We ran GGA-PBEsol on Au2CuSbS4 (I-42m) and found that its mean atomic volume is 21.6 Å³/atom. We ran r²SCAN on In2Ga3As2Bi3 (Imm2) and found that its mean atomic volume is 30.5 Å³/atom. We ran HSE on YTaN2O (Pmc21) (at 20 GPa) and found that its mean atomic volume is 11.4 Å³/atom. When ordered In0.75Ga0.25N (R-3m) (at p = 2.5 GPa) is calculated with GGA-PBEsol, the mean atomic volume is 11.6 Å³/atom. When Ge6SiC (P3m1) is calculated with GFN1-xTB (tight binding), the mean atomic volume is 21.2 Å³/atom. When AgAuCdSiS4 (I-4) is calculated with GGA-PBEsol, the mean atomic volume is 21.4 Å³/atom. We ran r²SCAN on Co6NiTa2V2 (P3m1) (under biaxial strain of -1.5% in the (0001) plane) and found that its mean atomic volume is 12.0 Å³/atom. When SrIrNi (Imma) (ε_[100] = +1.6%, uniaxial) is calculated with GGA-PBEsol, the mean atomic volume is 17.4 Å³/atom. When pyrochlore Lu2Pt2O7 is calculated with MACE-MPA-0 (machine-learned potential), the mean atomic volume is 11.8 Å³/atom. We ran r²SCAN on ordered CaAl0.5Ga0.5N (P4mm) and found that its mean atomic volume is 15.9 Å³/atom. When Mn6ZnSn (P-6m2) is calculated with PET-OMat-S (machine-learned potential) (remark: not the ground state), the mean atomic volume is 13.2 Å³/atom. We ran r²SCAN on NbW2Mo4 (C2/m) (ε_[001] = +0.8%, uniaxial) and found that its mean atomic volume is 16.1 Å³/atom. We ran PET-MAD-S 1.6 (machine-learned potential) on Y3Ag2Al7 (R-3m) and found that its mean atomic volume is 19.4 Å³/atom. We ran GGA-PBEsol on Ba2RuMgN (P4/mmm) and found that its mean atomic volume is 25.2 Å³/atom. When PdHF6 (C2/m) (under biaxial strain of -0.75% in the (001) plane) is calculated with r²SCAN+D3(BJ), the mean atomic volume is 11.4 Å³/atom. We ran HSE on Y3Zn2Ga (P-3m1) (+0.8% biaxial strain in the (0001) plane) and found that its mean atomic volume is 23.3 Å³/atom. Measurements on Ru (P63/mmc) find a volume of 13.57 Å³/atom (diffraction). We ran GFN1-xTB (tight binding) on hcp ruthenium (P6_3/mmc) and found that its mean atomic volume is 14.1 Å³/atom. We ran MACE-MPA-0 (machine-learned potential) on Zr2Pd7 (C2/m) and found that its mean atomic volume is 17.0 Å³/atom. We ran HSE on WPd8 (I4/mmm) and found that its mean atomic volume is 14.8 Å³/atom. When Sr2Lu2O5 (P4/mmm) is calculated with WC, the mean atomic volume is 15.7 Å³/atom. We ran GGA-PBEsol on YbH4As2 (I4_1/amd) and found that its mean atomic volume is 16.7 Å³/atom. When ScGa3 (Pm-3m) is measured, the volume is 17.17 Å³/atom (diffraction). When L12 ScGa3 (Pm-3m) is calculated with HISS, the mean atomic volume is 16.8 Å³/atom. Measurements on LaCoO3 (Pm-3m) find a volume of 11.15 Å³/atom (diffraction). When LaCoO3 (P4/mbm) is calculated with r²SCAN, the mean atomic volume is 11.0 Å³/atom. We ran HSE on ordered AgIn0.25Ga0.25Al0.5S2 (Amm2) and found that its mean atomic volume is 22.2 Å³/atom. When As4SO7 (P-1) (at p = 1.5 GPa) is calculated with rev-vdW-DF2, the mean atomic volume is 15.0 Å³/atom. We ran MACE-MPA-0 (machine-learned potential) on Ti2NbVO8 (P2/m) (+1.5% biaxial strain in the (001) plane) and found that its mean atomic volume is 11.4 Å³/atom. Measurements on Ta2Co (I4/mcm) find a volume of 15.49 Å³/atom (diffraction). We ran EAM (force field) on Ta2Co (I4/mcm) and found that its mean atomic volume is 15.7 Å³/atom. Experimentally, Li2MoF6 (P42/mnm) has a volume of 11.21 Å³/atom (diffraction). When lithium hexafluoromolybdate(IV) (P312) is calculated with r²SCAN, the mean atomic volume is 10.9 Å³/atom. We ran r²SCAN on RhNiCu2Al4 (Imm2) and found that its mean atomic volume is 12.7 Å³/atom. When Au7Ni2 (P-31m) (ε_[1-100] = -0.5%, uniaxial) is calculated with HSE, the mean atomic volume is 16.1 Å³/atom. We ran r²SCAN on Ge3O4 (Pbam) and found that its mean atomic volume is 13.0 Å³/atom. As measured, CoC4N2H4Cl2 (Cmmm) has a volume of 11.60 Å³/atom (180 K, diffraction). We ran rVV10 on CoC4N2H4Cl2 (Cmmm) and found that its mean atomic volume is 11.0 Å³/atom.